Computed values

| formula | space group | functional | cell volume per atom [A^3/atom] | measured |
|---|---|---|---|---|
| URuGa | P-62m, hexagonal | DFT (PBEsol) | 17.5 | - |
| Ti3ReTc2 | P4/mmm, tetragonal | r2SCAN meta-GGA | 14.8 | - |
| Mg2CdSe3 | Cc, monoclinic | r2SCAN meta-GGA | 27.0 | - |
| Sr2GaSnN | P2_1/m, monoclinic | r2SCAN+rVV10 | 24.6 | - |
| Fe2SiO4 | Pnma, orthorhombic | r2SCAN+rVV10 | 10.7 | volume 11.01 Å³/atom (diffraction) |
| Ag16Cd7CrSi8O32 | C2, monoclinic | r2SCAN meta-GGA | 13.3 | - |
| TlDySe2 | R-3m, rhombohedral | r2SCAN meta-GGA | 29.0 | - |
| HgZnAsBr | Pmma, orthorhombic | r2SCAN meta-GGA | 28.5 | - |
| BaCa2(CO3)2F2 | Cmcm, orthorhombic | r2SCAN meta-GGA | 13.2 | volume 13.27 Å³/atom (diffraction) |
| Li24Nb7SbO32 | R3m | HSE06 hybrid DFT | 9.3 | - |
| MgMoO4 | I4_1/a, tetragonal | HSE06 hybrid DFT | 11.0 | MgMoO4 (C2/m): volume 13.23 Å³/atom (293 K, diffraction) |
| MnFeCoNi | F-43m, cubic | r2SCAN meta-GGA | 11.9 | - |
| Zn3Al2S6 | R3, rhombohedral | r2SCAN+rVV10 | 20.4 | - |
| Ba2MgMoO6 | Fm-3m, cubic | r2SCAN+U | 13.3 | - |
| Ge3TeSe2 | Cm, monoclinic | r2SCAN+D4 | 25.0 | - |
| Y3CuO | Cmcm | DFT (PBEsol) | 19.6 | - |
| BaSr2O3 | P-3m1, trigonal | HSE06 hybrid DFT | 18.4 | - |
| Al5As3S3 | Pmm2, orthorhombic | HSE06 hybrid DFT | 23.0 | - |
| HfCo3Si2 | Pmmn, orthorhombic | r2SCAN meta-GGA | 12.6 | - |
| Bi3Te2S2 | R-3m, rhombohedral | r2SCAN+rVV10 | 30.0 | - |
| TcSi15C16 | I-43m, cubic | r2SCAN meta-GGA | 10.5 | - |
| Cu2CdSnTeS3 | Cm, monoclinic | r2SCAN meta-GGA | 23.2 | - |
| ZrAu3 | Pmmn, orthorhombic | r2SCAN+rVV10 | 18.0 | - |
| Ti4NiAl11 | P4mm | r2SCAN meta-GGA | 15.2 | - |